| crystal | symmetry | system | experimental value | method | remark | result |
|---|---|---|---|---|---|---|
| hexagonal perovskite Ta4Ba5O15 | - | Zr substitutional on Ta (3-fold site), 1 out of 4 | undoped Ta4Ba5O15 (P-3m1): band gap 4.5 eV (powder, diffuse reflectance) | HSE06 | - | calculated widest gap near the Fermi level 3.701 eV; calculated gap between filled and empty levels 0.000 eV; net spin moment of the cell 1 μB; largest spin moment on one atom 0.311 μB |
| Sr3Ca3SnS8 | R-3m | Sb substituting for Ca, 1 in 6 | - | optB88-vdW | - | calculated widest gap near the Fermi level 0.702 eV; calculated gap between filled and empty levels 0.000 eV |
| zinc gallate (ZnGa2O4) | No. 74 | - | - | DD-RSH-CAM | - | calculated widest gap near the Fermi level 5.077 eV; calculated gap between filled and empty levels 5.077 eV |
| stannite SnHgCu2S4 | - | Au substitutional on Hg, 1 out of 4 | undoped SnHgCu2S4 (I-42m): optical gap 0.9 eV (at an unstated temperature) | HSE06 | - | calculated widest gap near the Fermi level 0.711 eV; calculated gap between filled and empty levels 0.000 eV |
| ordered Sc0.875Al0.125N | No. 10 | neutral vacancy on the Sc sublattice (site 2 of 5), 32-atom simulation cell | - | HSE06 | doubtful: the moment doesn't fit the electron count, so bands are partly filled on this k-mesh | calculated widest gap near the Fermi level 0.887 eV; calculated gap between filled and empty levels 0.000 eV; net spin moment of the cell 2.497 μB; largest spin moment on one atom 0.283 μB |
| BiKSTe | No. 160 | neutral Bi on the S site, 28-atom simulation cell | - | r²SCAN+D4 | - | calculated widest gap near the Fermi level 1.087 eV; calculated gap between filled and empty levels 0.000 eV |
| AgC2N2H4S | No. 2 | P substitutional on N (2-fold site), 1 out of 12 | - | SCAN | - | calculated widest gap near the Fermi level 2.620 eV; calculated gap between filled and empty levels 2.620 eV |
| orthorhombic calcium titanate | No. 62 | Bi substitutional on Ca, with 25% bismuth | undoped CaTiO3 (Pnma): band gap 3.4 eV | LDA | doubtful | calculated widest gap near the Fermi level 2.320 eV |
| CaOBr | No. 12 | neutral vacancy on the Ca sublattice, 24-atom simulation cell | - | LDA | doubtful: the moment doesn't fit the electron count, so bands are partly filled on this k-mesh | calculated widest gap near the Fermi level 2.784 eV; calculated gap between filled and empty levels 0.000 eV |
| Cd2SeTe | P3m1 | Mg substituting for Cd (next to 1 Se and 3 Te), 1 in 16 | - | PBE0 | - | calculated widest gap near the Fermi level 1.758 eV; calculated gap between filled and empty levels 1.758 eV |
| TlLiNa2Cl6 | No. 146 | - | - | AM05 | - | calculated widest gap near the Fermi level 3.663 eV; calculated gap between filled and empty levels 2.630 eV |
| ordered HgS0.75Se0.25 | No. 156 | neutral vacancy on the S sublattice (site 1 of 6), 48-atom simulation cell | - | HISS | - | calculated widest gap near the Fermi level 0.862 eV; calculated gap between filled and empty levels 0.862 eV |
| ThCaBr6 | No. 51 | Ce substitutional on Th, with 25% cerium | - | RS-DDH | - | calculated widest gap near the Fermi level 1.820 eV; calculated gap between filled and empty levels 1.820 eV |
| Mg2Zn2S3Se | R3m | Li substituting for Zn (next to 4 S), 1 in 8 | - | HSE06 | doubtful: the run may have ended in a false, metastable or unconverged electronic or spin state | calculated widest gap near the Fermi level 3.223 eV; net spin moment of the cell 0.000 μB; largest spin moment on one atom 0.078 μB |
| WSTe | - | Bi substitutional on Te in a sheet, 1 out of 12 | - | HISS | - | calculated widest gap near the Fermi level 0.791 eV; calculated gap between filled and empty levels 0.721 eV; net spin moment of the cell 1 μB; largest spin moment on one atom 0.264 μB |
| Zn5HgS4Te2 | No. 146 | - | - | SOGGA | - | calculated widest gap near the Fermi level 0.582 eV; calculated gap between filled and empty levels 0.582 eV |
| Gd2Ge2O7 | P1 | Sn substituting for Ge (site 4 of 4), 1 in 8 | - | HSE06 | - | calculated widest gap near the Fermi level 5.030 eV; calculated gap between filled and empty levels 5.030 eV; net spin moment of the cell 56 μB; largest spin moment on one atom 6.850 μB |
| Cd5MgS2Te4 | No. 8 | neutral vacancy on the Te sublattice (site 3 of 4), 24-atom simulation cell | - | evGW0@PBEsol | - | calculated widest gap near the Fermi level 1.379 eV; calculated gap between filled and empty levels 1.379 eV |
| YSeF | P4/nmm | - | - | HSE06 | - | calculated widest gap near the Fermi level 1.869 eV; calculated gap between filled and empty levels 1.869 eV |
| cobalt indate (CoIn2O4) | No. 227 | - | - | r²SCAN | - | calculated widest gap near the Fermi level 0.671 eV; calculated gap between filled and empty levels 0.464 eV |
| LiO | P42/mnm | neutral Li vacancy, 32-atom cell | undoped LiO (P63/mmc): optical gap 3.0 eV (powder, 295 K, UV/Vis diffuse reflectance) | PBEsol0 | - | calculated widest gap near the Fermi level 3.741 eV; calculated gap between filled and empty levels 2.069 eV; net spin moment of the cell 1 μB; largest spin moment on one atom 0.347 μB |
| Sr2ZnSi2O7 | P-421m | Mg substituting for Zn, 1 in 4 | - | HSE03 | - | calculated widest gap near the Fermi level 5.648 eV; calculated gap between filled and empty levels 5.648 eV |
| Cs5AuO2Se | P4/mmm | - | - | DD-r²SCANH | - | calculated widest gap near the Fermi level 3.422 eV; calculated gap between filled and empty levels 3.422 eV |
| MgCu2SnSe4 | I-4 | Bi substituting for Sn, 1 in 4 | - | HSE06 | - | calculated widest gap near the Fermi level 0.438 eV; calculated gap between filled and empty levels 0.000 eV |
| γ-GaSe | R3m | Sc substituting for Ga (site 2 of 2), 1 in 14 | undoped GaSe (R3m): band gap 2.1 eV (Photoluminescence) | vdW-DF3-opt1 | doubtful: this method may have relaxed the cell to another structure than the given one | calculated widest gap near the Fermi level 0.456 eV; calculated gap between filled and empty levels 0.456 eV |
| BeH2O2 | P212121 | - | - | HSE06 | - | calculated widest gap near the Fermi level 7.513 eV; calculated gap between filled and empty levels 7.513 eV |
| strontium tungstate (SrWO4) | No. 15 | Si substitutional on W, 1 out of 4 | - | r²SCAN+rVV10 | - | calculated widest gap near the Fermi level 3.857 eV; calculated gap between filled and empty levels 0.679 eV |
| BeZn7Te8 | Amm2 | Al substituting for Zn (site 1 of 4), 1 in 14 | - | r²SCAN | - | calculated widest gap near the Fermi level 1.867 eV; calculated gap between filled and empty levels 0.000 eV |
| InAgSiSe4 | No. 82 | - | - | HSE06 | - | calculated widest gap near the Fermi level 2.282 eV; calculated gap between filled and empty levels 2.282 eV |
| TiAg2K2Se4 | No. 21 | Sr substitutional on K, 1 out of 8 | - | HSE06 | - | calculated widest gap near the Fermi level 1.286 eV; calculated gap between filled and empty levels 0.493 eV; net spin moment of the cell 1 μB; largest spin moment on one atom 0.427 μB |
| ordered SnS1.5Se0.25Te0.25 | No. 160 | - | - | PBE0 | - | calculated widest gap near the Fermi level 1.643 eV; calculated gap between filled and empty levels 1.643 eV |
| Mo3Se4 | No. 148 | - | band gap 0 eV (Chevrel phase, a metal, no gap) | HSE06 | - | calculated widest gap near the Fermi level 1.496 eV; calculated gap between filled and empty levels 0.142 eV |